Calculated properties

crystal	symmetry	method	result	measured
CaFe2O2Se2	P21/c	r2SCAN	net moment 0.00 μB/atom	-
RbRuO2F2	P4/mmm	r2SCAN+rVV10	net moment 0.00 μB/atom	-
Fe2Sr2N3	No. 15	PBE	density 4.57 g/cm³; energy above competing phases -102 meV/atom; cohesive energy 4.71 eV/atom; states at Fermi level 0.06 per eV per atom	-
CaIn2P2	P63/mmc	r2SCAN	electronic permittivity by r2SCAN 10.14	-
La2TeI2	No. 164	vdW-DF-cx	density 5.79 g/cm³; energy above competing phases 12 meV/atom; states at Fermi level 0.58 per eV per atom	-
FeNa2TeO6	No. 2	PBE	volume 11.3 Å³/atom	-
La2Cd3Sn3	R-3m	PBEsol	energy of formation -0.50 eV/atom	-
NbNiAg2LiO5	No. 12	a learned potential, on a structure that the potential relaxed and DFT didn't	volume by a learned potential, on a structure that it relaxed and DFT didn't 12.38 Å³ per atom; formation energy by a learned potential, on a structure that it relaxed and DFT didn't -1.622 eV per atom; energy above rivals by a learned potential, on a structure that it relaxed and DFT didn't 77 meV per atom	-
CdPbCs2F6	No. 225	PBE	density 5.50 g/cm³; energy above competing phases -2 meV/atom; cohesive energy 3.69 eV/atom	-
La2O2S	I4/mmm	PBE	energy of formation -3.07 eV/atom	La2O2S (P-3m1): formation enthalpy -1724 kJ/mol (powder, average of compiled experimental values)
RbCdIn2P3	P3m1	r2SCAN	volume 27.4 Å³/atom	-
LiCu2VSe4	Pma2	HSE06	calculated band gap 1.72 eV	-